First-principles data

rSCAN predicts that CuPt-ordered In2PAs has a calculated energy band gap of 0.4 eV.

DFT (PBEsol) predicts that the (001) surface of alpha-Sr2VO4 (I4/mmm) (12.6 Å film) has a near-Fermi-level density of states (DOS, window half-width ≈ 0.2 eV) of 0.360 states/eV per atom, a spin polarization P close to the Fermi level of 83.56 % and a largest atomic spin magnetic moment of 0.547 Bohr magnetons.

optB88-vdW gives I substituting for Se (site 2 of 4) in NbW3Se8 (P-6m2) (1 in 24) (remark: doubtful: it includes the strain energy of another functional's geometry) a substitution energy of 1.6 eV.

PW91 predicts that a Fe atom occupying a Cu lattice site (next to 12 Cu) in hexagonal Cu3Ge (copper germanide) (P-6m2, hexagonal) (16.7% Fe doping) has a near-Fermi-level density of states (DOS, window half-width ≈ 0.4 eV) of 0.494 states/eV per atom, a spin polarization P close to the Fermi level of -31.77 %, a total magnetic moment per cell of 2.771 Bohr magnetons and a largest atomic spin magnetic moment of 2.702 Bohr magnetons.

PBEsol+D3(BJ) gives a freestanding sheet of α-bismuth telluride (1 monolayer) an ionization energy of 5.4 eV. As measured, Bi2Te3 (R-3m) has an ionisation energy of 5.3 eV (photoemission threshold).

DFT (r2SCAN) predicts that hexagonal Lu (lutetium) (P6_3/mmc, hexagonal) has a near-Fermi-level density of states (DOS, window half-width ≈ 0.2 eV) of 1.676 states/eV per atom and an average Fermi velocity of 2.995 10⁵ m/s.

DFT (PBE) gives the (110) surface of zinc-blende ZnS (F-43m) (11.4 Å film) a conduction band minimum below the vacuum level of 3.6 eV. As measured, it has an electron affinity of 3.8 eV ((110) face, photoemission ionisation energy minus band gap).

MACE-MPA-0 (machine-learned potential) predicts that trigonal NiCoRu (P3m1, trigonal) has a volume per atom of 12 Å3/atom.

DFT-LDA predicts that a (11-20)-oriented rhombohedral Zn4CdSe5 surface (R3m, rhombohedral) (8.1 Å thick layer) has a calculated energy band gap of 1.7 eV. In experiments on Cd0.2Zn0.8Se (alloy, zincblende, F-43m), the band gap is 2.37 eV (film, 300 K, spectroscopic ellipsometry).

PET-MAD-S 1.6 (machine-learned potential) gives a (010)-oriented monoclinic NbHfN2 surface (C2/m, monoclinic) (6.1 Å thick layer) an E_surf of 2.8 J/m².

HSE06@PBE predicts that monoclinic Bi2Pb2Te5 (Cm, monoclinic) has a calculated smallest valence-to-conduction band gap at the same k-point of 0.443 eV.

PBE+D3(BJ) gives a (11-20) surface slab of ZnMgSe2 (thickness of about 8 Å, with substitution of the outermost Se by Te) a calculated energy band gap of 2.4 eV.

DFT (PBEsol) predicts that a Se atom occupying a F lattice site in cubic strontium fluoride (Fm-3m, cubic) (substitution level 1/16) has a total magnetic moment per cell of 1 Bohr magnetons and a largest atomic spin magnetic moment of 0.346 Bohr magnetons.

DFT (r2SCAN) gives a Cl atom occupying an O lattice site in layered lithium cobalt oxide (R-3m, rhombohedral) (substitution level 1/14) a total magnetic moment per cell of 1 Bohr magnetons and a largest atomic spin magnetic moment of 0.397 Bohr magnetons.

hybrid DFT (HSE06) gives Hf3ZrO8 (P-42m) a calculated widest DOS gap near the Fermi level EF of 6.101 eV and a calculated energy separation between the highest filled and lowest empty states of 6.101 eV.

DFT (PBEsol) gives a (11-20)-oriented trigonal Ge5SiC2 surface (P3m1, trigonal) (7.2 Å thick layer) a calculated energy band gap of 0.3 eV.

DFT (PBEsol) predicts that Se substituting for S (next to 3 Sn) in ZrSn3S8 (R-3m) (1 in 16) has a substitution energy of 0.2 eV.

DFT (r2SCAN) gives a freestanding sheet of rhombohedral YLaGeI2 (R3m, rhombohedral) (1 monolayer) (remark: doubtful) a conduction band minimum below the vacuum level of 4.5 eV.

DFT-LDA predicts that a (10-10)-oriented Na3As-type sodium antimonide surface (13.9 Å thick layer) (remark: doubtful: it includes the strain energy of another functional's geometry) has an E_surf of 0.7 J/m².

DFT (r2SCAN) gives a neutral Mg vacancy (next to 2 O) in orthorhombic ZnMg3S3O (Amm2, orthorhombic) (32-atom supercell, elemental reference states) a defect formation energy of 5.8 eV.

hybrid DFT (HSE06) predicts that orthorhombic Sn4SSe2Te (Pmmm, orthorhombic) (remark: doubtful: the step to a band edge, which was taken from another method's bands, may not hold here) has a calculated energy band gap of 0.0 eV.

DFT (PBEsol) predicts that the (10-10) surface of trigonal Mg2Pb (magnesium plumbide) (P-3m1, trigonal) (8.8 Å thick layer) has an E_vac − EF of 3.8 eV.

DFT (PBEsol) predicts that galena (lead sulfide) has a cell parameter a of 5.900 Å, a theoretical density of 7.737 g/cc, a mean NN distance of 2.950 Å and an average distance between Pb and its 6 nearest neighbours of 2.950 Å. Experimentally, PbS (Fm-3m) has a = 5.936 Å (halite, 298 K) and a density of 7.57 g/cm³ (295.55 K, synthetic).

DFT (PBE) predicts that an O atom occupying a N lattice site (site 1 of 2) in tetragonal Hf4CN2 (I-4m2, tetragonal) (substitution level 1/10) has a near-Fermi-level density of states (DOS, window half-width ≈ 0.4 eV) of 0.478 states/eV per atom.

DFT (PBE) gives the (010) surface of NbMo5 (Cmmm) (4.5 Å film) a near-Fermi-level density of states (DOS, window half-width ≈ 0.2 eV) of 1.027 states/eV per atom.

DFT (PBEsol) predicts that a (010)-oriented orthorhombic NiPdGe2 surface (Pmc2_1, orthorhombic) (12.0 Å thick layer) has an E_surf of 1.7 J/m².

DFT (PBE) gives a (100)-oriented tetragonal rutile vanadium dioxide surface (11.5 Å thick layer) an E_vac − EF of 5.8 eV. Experiment gives VO2 (P21/c) a work function of 4.81 eV.

revPBE predicts that a Zn atom occupying a Cu lattice site in cubic Cu2O (cuprous oxide) (Pn-3m, cubic) (substitution level 1/32) has a calculated widest DOS gap near the Fermi level EF of 0.427 eV and a calculated energy separation between the highest filled and lowest empty states of 0.000 eV. In experiments on undoped Cu2O (cuprite, Pn-3m), the band gap is 2.17 eV.

DFT (PBEsol) predicts that a (100) surface slab of TiSi (titanium monosilicide) (thickness of about 7 Å, with substitution of the outermost Ti by Zr) has a near-Fermi-level density of states (DOS, window half-width ≈ 0.2 eV) of 0.536 states/eV per atom.

DFT-LDA gives a freestanding sheet of monoclinic Ni3CuI8 (C2/m, monoclinic) (2L) an E_vac − EF of 5.3 eV.

HSEsol predicts that a (110)-oriented HP3-silicon disulfide surface (13.6 Å thick layer) has an ionization energy of 7.5 eV.

DFT (r2SCAN) predicts that monoclinic AlScLu5LaO12 (Cm, monoclinic) has a theoretical density of 8.006 g/cc, a mean NN distance of 2.038 Å, a cell parameter a of 11.16 Å, a unit cell dimension b of 8.748 Å, a lattice parameter c of 5.431 Å and a conventional-cell β of 90.15 degrees.